DFT results

[DFT-r2SCAN] MgCdSe2 in P-4m2: G_VRH = 16.46 GPa, aggregate Young's modulus Y (VRH) = 44.59 GPa, ω_max(Γ) of the simulation cell = 288.4 1/cm, ΔH_mix relative to MgSe (F-43m) and CdSe (F-43m) = 1.663 meV atom⁻¹, Poisson's ratio (Voigt–Reuss–Hill average) = 0.354, vL (polycrystal) = 4.051 km/s
[DFT-PBEsol] Sr3As2P in P-62m, No. 189: bulk modulus B0 = 45 GPa
[HSE12s] HfAgNiAl in P63mc: atomic volume = 16.2 Å3/atom
[rVV10] Hg4C4PN7 in P1: hole conductivity effective mass (directional harmonic mean) = 1.034 mₑ, G_VRH = 9.61 GPa, aggregate Young's modulus Y (VRH) = 25.80 GPa, ω_max(Γ) of the simulation cell = 2086 1/cm, Poisson's ratio (Voigt–Reuss–Hill average) = 0.343
[optB88-vdW] GaSb3Se4Te2 in R3m, +1.6% biaxial strain in the (0001) plane: electronic DOS in a window of about ±0.2 eV centered on the Fermi energy = 0.100 states/eV per atom, E_strain = 3.162 meV atom⁻¹, average of the two in-plane principal stresses (tension taken as positive) = 1.044 GPa
[DFT-HSE06] CsNaAg2Te2 in P-3m1, No. 164: ρ = 5.484 g/cm³, ⟨dNN⟩ = 3.062 Å, a = 4.831 Å, avg. NN distance at the Na site (12 neighbors) = 3.311 Å
[PET-OMat-S (machine-learned potential)] SrGa2Si2 in P-3m1, No. 164: lowest optical phonon frequency at Γ (imaginary shown as negative) = 52.21 1/cm
[DFT-r2SCAN] Zr3Zn2In in P4/mmm: atomic volume = 19.5 Å3/atom
[DFT-r2SCAN] Ca2PtPd in Fm-3m (remark: doubtful): mean Fermi speed = 5.688 10⁵ m/s
[r2SCAN+rVV10] Pb3Sn2S2Se3 in R3m, No. 160 (remark: doubtful: the gap is so narrow that the bands may be crossed or inverted): calculated band gap Eg = 0.10 eV
[DFT-PBEsol] Ti2ZnGa3 in R-3m, No. 166: resistivity–mean free path product in the basal plane = 21.09 10⁻¹⁶ Ω m², ρλ figure of merit for c-axis transport = 23.85 10⁻¹⁶ Ω m², Poisson's ratio (Voigt–Reuss–Hill average) = 0.213, vL (polycrystal) = 5.949 km/s, aggregate shear-wave velocity VS = 3.594 km/s, Debye temperature ΘD from the average sound velocity = 481.2 K
[SevenNet-l3i5+D3(BJ) (machine-learned potential)] cubic BaTiO3 in Pm-3m: atomic volume = 12.9 Å3/atom; vs experiment: volume 12.89 Å³/atom (diffraction)
[DFT-HSE06] VWP2 in P-3m1: atomic volume = 13.5 Å3/atom
[DFT (LDA)] Zr3O in R-3c: electronic DOS in a window of about ±0.2 eV centered on the Fermi energy = 0.455 states/eV per atom
[PET-OMat-S (machine-learned potential)] FeAlH6 in R-3 (remark: without LO-TO splitting): highest optical phonon frequency at Γ = 1921 1/cm
[DFT-HSE06] cubic spinel cadmium indate, uniaxially strained by -1% along [001]: atomic volume = 13.8 Å3/atom; vs experiment: unstrained CdIn2O4 (Fd-3m): volume 13.75 Å³/atom (diffraction)
[DFT-PBEsol] TiFeCoSi in F-43m: net spin moment = 0.25 μB per atom; vs experiment: saturation moment per atom 0.3108 μB (magnetometry)
[DFT (LDA)] NaBaSrO6I in F-43m: ω_max(Γ) of the simulation cell = 746.7 1/cm
[DFT-PBEsol] K2ScH5 in P4/mmm: formation enthalpy = -0.25 eV/atom
[DFT-PBEsol] Ta2RuAlN2 in P4/nmm, No. 129: formation enthalpy = -0.71 eV/atom
[DFT-PBEsol] SrAl in Cmcm, No. 63: EPC constant λ = 0.343, electronic MFP λe (T = 300 K) = 4.821 nm
[optB88-vdW] TiWS2Te2 in P-6m2, No. 187, uniaxially strained by -2% along [11-20]: atomic volume = 22.4 Å3/atom
[DFT-r2SCAN] alpha-AgGaO2 in R-3m, +1.5% uniaxial strain along [1-100]: E_strain = 1.715 meV atom⁻¹, uniaxial tensile stress (negative in compression) = 3.195 GPa
[rev-vdW-DF2] Sc2RuCd2 in I4/mmm, No. 139: electronic DOS in a window of about ±0.2 eV centered on the Fermi energy = 0.448 states/eV per atom
[DD-PBE0] wurtzite beryllium telluride: calculated band gap Eg = 2.97 eV; vs experiment: BeTe (zincblende, F-43m): band gap 2.7 eV
[rVV10] Ti2Mo2S5Se3 in P3m1, No. 156: elastic constant C33 = 52.63 GPa, elastic constant C44 = 7.82 GPa, Poisson's ratio (Voigt–Reuss–Hill average) = 0.291
[DFT-PBEsol] Ru3RhSn8 in P422, No. 89, +2% (100) biaxial strain, out-of-plane dimension fixed: electronic DOS in a window of about ±0.4 eV centered on the Fermi energy = 0.598 states/eV per atom, E_strain = 14.03 meV atom⁻¹, average of the two in-plane principal stresses (tension taken as positive) = 5.521 GPa
[DFT-HSE06] Na2CaHfTe4 in P2/m, No. 10, under 8 GPa pressure: lowest optical phonon frequency at Γ (imaginary shown as negative) = 48.11 1/cm
[PET-OMat-S (machine-learned potential)] In5N4P in R3m, No. 160: G_VRH = 40.88 GPa, aggregate Young's modulus Y (VRH) = 107.8 GPa, elastic constant C11 = 159.1 GPa, elastic constant C12 = 71.25 GPa, elastic constant C13 = 58.91 GPa, elastic constant C33 = 193.7 GPa
[DFT-PBEsol] SrZrN2 in P4/nmm: atomic volume = 16.7 Å3/atom
[SevenNet-l3i5+D3(BJ) (machine-learned potential)] Sc4Se3SCl4 in Fmm2, No. 42, +2% (001) biaxial strain, out-of-plane dimension fixed (remark: without LO-TO splitting): highest optical phonon frequency at Γ = 306 1/cm
[DFT (LDA)] strontium sulfate (SrSO4) in I41/amd, No. 141: calculated band gap Eg = 5.83 eV